Computed values

crystal	symmetry	system	functional	remark	result	measured
Ge2Se3	Pnma, no. 62	-	r2SCAN+rVV10	-	K_0 28 GPa	-
Ca7LaN3	P3m1, no. 156	-	r2SCAN meta-GGA	-	electrical resistivity due to phonon scattering at 300 K along the least resistive direction 14.38 μΩ-cm	-
Zr6Co2N	C2/m, no. 12	-	r2SCAN meta-GGA	-	volume 18.0 Å^3/atom	-
Fe5B2	Cmmm	-	r2SCAN, with independent particles	-	k (film, λ = 365 nm) 2.66; n (film, λ = 365 nm) 2.53	-
HfPtAu	P4/nmm	-	r2SCAN meta-GGA	-	D_calc 17.77 g/cm3; ΔE vs. competing phases -40 meV per atom; cohesive energy 6.13 eV atom⁻¹; Fermi-level density of states 0.29 per eV per atom	-
CsAlS2	C2/c	-	r2SCAN+rVV10	-	E_form -1.56 eV atom⁻¹	-
Ba2MgCoCr2F14	C2/c, no. 15	-	r2SCAN+U	-	E_form -3.44 eV atom⁻¹	-
Sc3Rh4Zn	R-3m, no. 166	-	r2SCAN meta-GGA	-	volume 15.6 Å^3/atom	-
lithium tellurate	P21/c, no. 14	-	the Bethe-Salpeter equation (on r2SCAN's bands)	-	S_1 exciton binding energy (BSE) 1.052 eV; ΔE_ST 238.1 meV; lowest bright exciton oscillator strength for optimally polarised light 0.4 per nm³; total oscillator strength of the first bright excitonic transition 0.14 per nm³; energy of the first non-dark singlet exciton relative to the lowest singlet 175 meV; energy of the first bright exciton relative to the lowest singlet exciton 718 meV	-
Fe5Ge2B	I4/mcm, no. 140	-	r2SCAN meta-GGA	-	width of the spectral range with hyperbolic behavior 0.00 eV; C* value in CIELAB colour space 5; L* 79; colour coordinate a* 1; colour coordinate b* 5; plasma energy (minimum over polarisation directions) 2.82 eV	-
kesterite-type Cu2ZnSiTe4	-	-	HSE06 with independent particles	-	electronic dielectric constant ε_∞ (HSE06, IPA) 8.76; optical absorption coefficient at 248 nm (HSE06 bands) 95.46 per μm	-
ScCuGa5	P4/mmm, no. 123	-	isotropic Eliashberg theory in r2SCAN	-	r2SCAN superconducting transition temperature from isotropic Eliashberg theory 2.2 K	-
Sc2GeSe	R-3m, no. 166	-	Boltzmann equation in r2SCAN+rVV10	without scattering by electrons; metallic, and in good metals electrons carry most of the heat; the lattice part leaves out scattering by electrons, so may be too high	κ_e at 300 K (Wiedemann–Franz, r2SCAN) 29.00 W/(m·K); ratio of largest to smallest principal lattice thermal conductivity at 300 K from the phonon Boltzmann equation at the r²SCAN level 1.05; r2SCAN BTE phonon thermal conductivity κ_ph in the direction of poorest heat conduction at 300 K 16.13 W/(m·K); direction-averaged lattice thermal conductivity κ_L at 300 K from dispersion-corrected r2SCAN 16.69 W/(m·K)	-
ordered Sn0.25Ge0.75Te	R3m, no. 160	-	r2SCAN+rVV10	-	shear modulus of elasticity 24 GPa; modulus of elasticity in tension 59 GPa	Sn0.25Ge0.75Te (alloy, R3m): shear modulus = 16.5 GPa (resonant ultrasound spectroscopy at room temperature), Young's modulus = 42.9 GPa (resonant ultrasound spectroscopy at room temperature)
Bi2GeO5	Cmc21	-	HSE06 hybrid DFT	-	volume 14.9 Å^3/atom	volume = 14.46 Å³/atom (diffraction)
NiZnAl4	I41/amd, no. 141	(110) surface, spin-restricted	r2SCAN meta-GGA	-	E_vac − E_F 4.51 eV	-
GdPd2Al3	P6/mmm, no. 191	-	time-dependent r2SCAN	-	main EELS peak energy (TDDFT) 16.5 eV	-
RbCrSnS4	Pm	-	r2SCAN+rVV10	-	K_0 40 GPa	-
Zr3TlN	Cmcm	-	Eliashberg theory (on r2SCAN's linear response, with PBEsol's spin-orbit correction)	-	Sommerfeld constant from r2SCAN with any spin-orbit coupling correction included 8.13 mJ/(mol K²); anisotropic Migdal–Eliashberg critical temperature T_c (r²SCAN, SOC-corrected where applicable) 0.3 K; electron-phonon interaction constant λ 0.40; isotropic Eliashberg T_c 0.3 K; clean-limit λ_L (r2SCAN, SOC-corrected where applicable) 69 nm; ξ_0 (clean limit, r2SCAN + any SOC correction) 1314 nm	-
Mg2Al2S5	P-3m1, no. 164	-	Boltzmann equation in the hybrid HSE06+D3	-	ratio of maximum to minimum directional lattice thermal conductivity at 300 K from the Boltzmann transport equation with HSE06 7.64; κ_C/(κ_P + κ_C) at 300 K (phonon BTE, HSE06) 1.62 %; average phonon broadening relative to mode frequency at 300 K from the BTE with the HSE06 hybrid functional 1.19 %; smallest principal value of the HSE06 BTE lattice thermal conductivity tensor at 300 K 2.20 W/(m·K); direction-averaged lattice thermal conductivity κ_lat at 300 K from the HSE06 phonon BTE 11.94 W/(m·K); orientation-averaged phonon thermal conductivity at 300 K for a crystallite size of 20 nm, calculated with the HSE06 hybrid functional 4.627 W/(m·K)	-
Ag3NSeO3	R3c, no. 161	-	HSE06 hybrid DFT	-	theoretical energy band gap 2.04 eV	-
ordered InAs0.5P0.5	I-42d, no. 122	temperature: 600, carriers: holes, doping: 19	strained cells' stresses (r2SCAN+rVV10)	-	P-wave modulus (AMSET input) 107 GPa	-
RbCaBrCl2	P4mm	-	r2SCAN+rVV10	-	K_0 24 GPa	-
FeSi-type RuGe	-	temperature: 300, mass of: Ge, mass: 28.1	Boltzmann equation in r2SCAN, with Ge's mass set to 28.1	-	share of κ_lat due to interband phonon tunnelling at 300 K (r2SCAN, Boltzmann equation, mass substitution on one element) 0.87 %; r2SCAN BTE 4ph share of heat-carrying phonon scattering at T = 300 K with mass substitution on one element 4.6 %; κ-weighted median phonon MFP at 300 K with mass substitution on one element (Boltzmann transport, r2SCAN meta-GGA) 56.6 nm; a-axis lattice thermal conductivity κ_lat at 300 K with mass substitution on one element (r2SCAN, phonon BTE) 12.16 W/(m·K); phonon thermal conductivity along the b axis at T = 300 K from r²SCAN Boltzmann transport calculations with the mass of one atomic species modified 12.16 W/(m·K); r²SCAN Boltzmann transport lattice thermal conductivity κ_lat along c at 300 K with an artificial mass for one element 12.16 W/(m·K)	-
gallium(II) sulfide	R-3m, no. 166	-	optB88-vdW	-	magnetic moment 0.00 μB per atom	-
SbP2O7	P21/c	(010) surface	r2SCAN meta-GGA	-	surface energy per unit area 0.73 J/m^2	-
φ-Mn3Al10	-	-	r2SCAN meta-GGA	-	width of the spectral range with hyperbolic behavior 0.00 eV; C* value in CIELAB colour space 1; L* 81; colour coordinate a* 0.00; colour coordinate b* 1; plasma energy (minimum over polarisation directions) 2.05 eV	-
CaBi2Se4	R-3m, no. 166	-	r2SCAN meta-GGA	-	shear modulus of elasticity 16 GPa; modulus of elasticity in tension 40 GPa	-
lithium ruthenate	C2/m, no. 12	(131) surface	r2SCAN meta-GGA	-	surface energy per unit area 1.04 J/m^2	-
Nb8Fe	Fmmm	-	r2SCAN+rVV10	-	average interband ε_2 from 800 to 2500 nm 68.9; average 700–1350 nm optical absorption per particle volume for a small spherical nanoparticle in water 3.0 μm² per μm³; average 400–700 nm optical absorption per particle volume for a small spherical nanoparticle in water 12.1 μm² per μm³	-
ZrRu3C	Pm-3m, no. 221	-	r2SCAN meta-GGA	-	shear modulus of elasticity 167 GPa; modulus of elasticity in tension 417 GPa	-
ordered ZnSe0.8S0.2	R3m, no. 160	temperature: 900, carriers: holes, doping: 19	r2SCAN's bands with HSE06's correction to the gap (with spin-orbit coupling)	-	theoretical energy gap including spin-orbit interaction 2.26 eV	ZnSe0.8S0.2 (P63mc): band gap = 2.84 eV (nanostructure, UV-vis absorption edge)